First-principles data

We ran PBE on Ga3Al3NP5 in Cm (+1% uniaxial strain along [010]) (remark: doubtful: the gap is so narrow that the bands may be crossed or inverted) and found that its computed smallest direct gap is 0.141 eV.
When MgZn2O3 in P3m1 (-3% uniaxial strain along [1-100]) is calculated with PBE, the computed smallest direct gap is 1.281 eV. Measurements on MgZn2O3 (alloy, P63mc) find a band gap of 3.99 eV (film, optical transmission).